First-principles data

crystal & space group & theory & remark & result & lab value \\
\hline
NbRh3 & Pm-3m & r2SCAN & - & cell parameter a 3.868 Å & a = 3.865 Å (diffraction) \\
hexagonal Laves phase Os2Y & - & B3LYP & - & cell parameter a 5.298 Å; lattice parameter c 9.064 Å & a = 5.303, c = 8.786 Å (MgZn2 type) \\
potassium hydroxide & #14 & LAK & - & cell parameter a 5.664 Å; cell parameter along the b axis 3.939 Å; lattice parameter c 7.829 Å; lattice parameter β 110.71 ° & a = 5.947 Å (77 K, neutron powder diffraction, on the paper's own axes) \\
AuCu3-type uranium trialuminide & - & B3LYP & - & cell parameter a 4.349 Å & a = 4.254 Å \\
NbF5 & C2/m & HSE06 & it relaxed far from the starting structure & cell parameter a 10.420 Å; cell parameter along the b axis 15.138 Å; lattice parameter c 5.845 Å; lattice parameter β 91.92 ° & a = 9.486, b = 14.297, c = 4.989 Å (single crystal, 100 K, single-crystal XRD, on the paper's own axes) \\
Bi2I4O13 & #19 & RPBE & it relaxed far from the starting structure & cell parameter a 6.621 Å; cell parameter along the b axis 13.211 Å; lattice parameter c 17.512 Å & a = 5.683, b = 12.394, c = 16.849 Å (163 K, diffraction, on the paper's own axes) \\
europium(II,III) sulfide & #220 & rVV10 & - & cell parameter a 8.607 Å & a = 8.537 Å (Th3P4 type) \\
CsCl-type AgLa & #221 & BEEF-vdW & - & cell parameter a 3.863 Å & a = 3.78 Å (CsCl type, 298 K) \\